Calculated properties

PBE+D3(BJ) predicts that rocksalt InSe (space group Fm-3m, no. 225) has a volume per atom of 24.9 Å³/atom.

PET-OMat-S (machine-learned potential) predicts that Ag2GaInTe4 (space group Ama2, no. 40) has a volume per atom of 33.7 Å³/atom.

PBE predicts that Cu (uniaxially strained by +0.8% along [110]) has a volume per atom of 12.1 Å³/atom. Experimentally, unstrained Cu (Fm-3m) has a volume of 11.81 Å³/atom (diffraction).

PET-MAD-S 1.6 (machine-learned potential) gives CdHg4Se5 (space group I-4m2, no. 119) a volume per atom of 29.6 Å³/atom.

rev-vdW-DF2 predicts that WHfTe4 (space group P3m1) has a volume per atom of 27.6 Å³/atom.

PBE predicts that Ruddlesden–Popper O7Ru2Sr3 (space group I4/mmm, no. 139) (uniaxially strained by -2% along [100]) has a volume per atom of 13.3 Å³/atom. In experiments on unstrained O7Ru2Sr3 (I4/mmm), the volume is 12.96 Å³/atom (diffraction).

PET-OMAD-S (machine-learned potential) predicts that Br6K2PbSn (space group P4/mmm, no. 123) (under 2 GPa pressure) has a volume per atom of 35.9 Å³/atom.

PBE gives MnFeNi6 (space group P4/mmm) (-1.2% biaxial strain in the (001) plane) a volume per atom of 11.1 Å³/atom.

SevenNet-l3i5 (machine-learned potential) gives BLiO4Si (space group I-4, no. 82) a volume per atom of 9.8 Å³/atom. Measurements on BLiO4Si (I-4) find a volume of 9.29 Å³/atom (diffraction).

LDA predicts that SrHfMn2Ga10 (space group Pmmm) (+2.4% biaxial strain in the (001) plane) has a volume per atom of 17.0 Å³/atom.

GFN1-xTB (tight binding) gives AlGa5P6 (space group C222, no. 21) (-2.4% isotropic strain within the (001) plane) a volume per atom of 21.7 Å³/atom.

MS2 gives CGe5Sn2 (space group P3m1, no. 156) a volume per atom of 22.5 Å³/atom.

PBE gives C5Nb2Ta3 (space group R-3m, no. 166) (-0.5% isotropic strain within the (0001) plane) a volume per atom of 11.2 Å³/atom.

PBEsol predicts that Cd2Hg3Te6Zn (space group P3m1, no. 156) (ordering with P3m1 symmetry, 30% of pairs unlike) has a volume per atom of 33.4 Å³/atom.

rigid-ion Morse (force field) predicts that pyrophanite (MnTiO3) (space group R-3) has a volume per atom of 11.2 Å³/atom. When MnTiO3 (R-3) is measured, the volume is 10.89 Å³/atom (diffraction).

MACE-MPA-0 (machine-learned potential) gives NbPO5 (space group P4/nmm) a volume per atom of 12.8 Å³/atom. In experiments on NbPO5 (P4/n), the volume is 11.97 Å³/atom (298 K, diffraction).

PBE+D3(BJ) predicts that NbWSe4 (space group P-6m2) has a volume per atom of 20.5 Å³/atom.

r2SCAN gives CoCuTi2 (space group P4/mmm, no. 123) (uniaxially strained by +2% along [100]) a volume per atom of 13.6 Å³/atom.

PBEsol gives ErHfC4 (space group Pmmm) (+1% biaxial strain in the (010) plane) a volume per atom of 10.2 Å³/atom.

PBEsol gives FeSi2 (space group Fmmm) a volume per atom of 12.0 Å³/atom. Measurements on FeSi2 (P4/mmm) find a volume of 12.47 Å³/atom (diffraction).

LAK gives O6PbSbTa (space group F-43m, no. 216) a volume per atom of 13.9 Å³/atom.

PBEsol gives F6InKRb2 (space group Fm-3m, no. 225) (+1.2% isotropic strain within the (001) plane) a volume per atom of 19.3 Å³/atom. Experimentally, unstrained F6InKRb2 (Fm-3m) has a volume of 18.78 Å³/atom (298 K, diffraction).

CHGNet 0.3.0 (machine-learned potential) predicts that N3TaW2 (space group P-6m2, no. 187) (uniaxially strained by -1% along [0001]) has a volume per atom of 10.5 Å³/atom.

PET-OMat-S+D3(BJ) (machine-learned potential) predicts that K2AgGaF6 (space group Fm-3m) has a volume per atom of 15.9 Å³/atom.

r2SCAN predicts that CdMg4S5 (space group R3m, no. 160) has a volume per atom of 23.2 Å³/atom.

SevenNet-0 (machine-learned potential) predicts that PtS (space group P4_2/mmc, no. 131) (-2% isotropic strain within the (001) plane) has a volume per atom of 18.7 Å³/atom. As measured, unstrained PtS (P42/mmc) has a volume of 18.36 Å³/atom (diffraction).

PBEsol predicts that AgCaGaSb2 (space group P3m1, no. 156) (+0.5% isotropic strain within the (10-10) plane) has a volume per atom of 26.2 Å³/atom.

CHGNet 0.3.0 (machine-learned potential) predicts that L12 Pt3Zn has a volume per atom of 15.2 Å³/atom. Measurements on it find a volume of 14.75 Å³/atom (diffraction).

PET-OMat-S (machine-learned potential) predicts that Cd2Ge (space group Fm-3m, no. 225) has a volume per atom of 24.1 Å³/atom.

PET-OMat-S (machine-learned potential) gives NaLiNb2O6 (space group R3) (+3% biaxial strain in the (11-20) plane) a volume per atom of 13.1 Å³/atom.

Stillinger-Weber (force field) predicts that Hg2ZnTe3 (space group Imm2) (+3% uniaxial strain along [010]) has a volume per atom of 32.1 Å³/atom.

PBEsol gives Nb5N6 (space group P63/mcm) (+1% biaxial strain in the (11-20) plane) a volume per atom of 11.0 Å³/atom. Experimentally, unstrained Nb5N6 (P63/mcm) has a volume of 11.02 Å³/atom (diffraction).